Q: What does r2SCAN meta-GGA give for MoO6Te (P4/mmm) (on the lattice of WMoO6) (remark: doubtful)?
A: The density of states within about 0.2 eV of the Fermi level is 0.092 states/eV per atom.

Task: estimate the DFT (PBEsol) result for MgO4ScY (Aem2) (at 6 GPa).
Answer: calculated smallest direct gap 3.585 eV

Task: estimate the r2SCAN meta-GGA result for Ge2MoNbSi2 (F222) (-2.25% uniaxial strain along [100], other dimensions held).
Answer: density of states within about 0.2 eV of the Fermi level 0.406 states/eV per atom, energy relative to the unstrained cell 9.319 meV/atom and uniaxial stress, positive in tension -9.001 GPa

Task: estimate the r²SCAN+rVV10 result for manganese phosphorus trisulfide (MnPS3) (C2/m).
Answer: lattice constant a 6.024 Å, lattice constant b 10.44 Å, lattice constant c 6.767 Å, density 2.972 g/cm³, mean distance to the nearest neighbour 2.139 Å and β of the conventional cell 107.0 °
Experimentally, it has a = 6.077, b = 10.524, c = 6.796 Å (on the paper's own axes).

Q: What does r²SCAN+D3(BJ) give for cinnabar (mercury sulfide) (-2.25% biaxial strain in the (10-10) plane)?
A: The hole mass (harmonic mean over directions) is 0.826 m_e.

Task: estimate the DFT-LDA result for CrFe3Ge8 (C222).
Answer: density of states within about 0.4 eV of the Fermi level 0.654 states/eV per atom, spin polarisation near the Fermi level -9.25 % and largest spin moment on one atom 1.145 μB

Q: What does DFT (PBE) give for NaNbWO6 (R3)?
A: The mean electron effective mass is 1.00 electron masses.

Q: What does HSE06 hybrid DFT give for galena (lead sulfide)?
A: The calculated smallest direct gap is 0.947 eV.
Experimentally, PbS (Fm-3m) has a smallest direct gap of 0.41 eV (rocksalt, 300 K, direct).

Q: What does PBE+SOC give for a 2D form of S4SnTi?
A: The electron affinity is 6.33 eV.

Task: estimate the PBE+D3 result for lead metasilicate (PbSiO3) (Cmcm) (remark: doubtful: it includes the strain energy of another functional's geometry).
Answer: formation energy -1.91 eV per atom
In the lab, PbSiO3 (phase not stated) shows a formation enthalpy of -1145.7 kJ/mol (298 K).

Q: What does DFT (PBEsol) give for MoSe3TeW (P3m1) (remark: doubtful: it includes the strain energy of another functional's geometry)?
A: The formation energy is -0.45 eV per atom.

Q: What does DFT (PBEsol) give for Co3W (Pmmm) (no spin)?
A: The volume is 11.3 Å³ per atom.
As measured, Co3W (P63/mmc) has a volume of 11.69 Å³/atom (diffraction).

Q: What does SevenNet-l3i5 (machine-learned potential) give for Cd2F6Sr (P-3m1)?
A: The volume is 14.8 Å³ per atom.

Task: estimate the DFT (PBEsol) result for 4H-silicon carbide (+2% biaxial strain in the (0001) plane).
Answer: mean electronic relative permittivity 7.325
Measurements on unstrained SiC (4-layer polytype, P63mc) find an electronic permittivity of 6.78 (along c, fit to measured refractive indices).

Q: What does PET-MAD-S 1.6 (machine-learned potential) give for BiLi2NbO6 (R-3) (-0.5% biaxial strain in the (0001) plane)?
A: The energy relative to the unstrained cell is 0.415 meV/atom and the mean in-plane stress, positive in tension is -1.184 GPa.

Q: What does DFT (PBEsol) give for Co2Ni2Pt3Ru (P4mm)?
A: The density is 15.17 g/cm³, the mean distance to the nearest neighbour is 2.579 Å, the lattice constant a is 2.644 Å and the mean distance from the Ru site to its 12 nearest neighbours is 2.569 Å.